Calculated properties

[PBEsol] antiperovskite Ba3SnO, -1.5% [001] uniaxial strain: lowest optical phonon frequency at Γ (imaginary shown as negative) = 37.11 1/cm
[EAM (force field)] Pd4Cu5 (I4/mmm): compression modulus = 145 GPa
[PBEsol+DMFT] intermetallic Ru9Mo (#187): largest paramagnetic-state d-shell local moment at long times = 0.092 Bohr magnetons, instantaneous d-shell moment (maximum over sites) = 1.762 Bohr magnetons, mass enhancement m*/m = 1.169
[PET-MAD-S 1.6 (machine-learned potential)] intermetallic Mg2AgAu3Cu10 (#8): compression modulus = 110 GPa
[LDA] zirconium sulfide ZrS3 (#63): hole conductivity effective mass (directional harmonic mean) = 1.085 mₑ; vs expt.: ZrS3 (P21/m): hole mass 0.49 m_e (along a, nano-ARPES)
[r2SCAN+D3(BJ)] CuAg2PCl6 (#146) (remark: doubtful): hole conductivity effective mass (directional harmonic mean) = 1.360 mₑ
[LDA] CsCl-type PdIn, +2.4% equibiaxial strain in (110): atomic volume = 17.2 Å^3/atom
[r2SCAN] Lu2SbBi (#166): calculated band-gap energy = 0.00 eV
[PBEsol] intermetallic IrCo5 (#12): a-axis lattice constant = 8.291 Å, lattice parameter b = 2.535 Å, c lattice constant = 6.981 Å, theoretical density = 12.14 g cm⁻³, nearest-neighbor distance averaged over all atoms = 2.445 Å, angle between the a and c axes of the conventional cell = 114.8 deg
[PBEsol] intermetallic TiZnGa (#194): mean density of states in a window of roughly ±0.2 eV centred on EF = 0.406 states/eV per atom
[r2SCAN] tetragonal LaVO4 (I41/amd), +2% uniaxial strain along [100]: me* = 1.25 mₑ
[HSE06] BeCdGeO4 (I-4): second-order elastic constant C13 = 81.07 GPa, second-order elastic constant C33 = 113.9 GPa, second-order elastic constant C44 = 60.18 GPa, Poisson's ratio from the Hill-averaged bulk and shear moduli = 0.295, longitudinal sound velocity vl (polycrystalline) = 5.933 km s⁻¹, polycrystalline transverse sound velocity = 3.197 km s⁻¹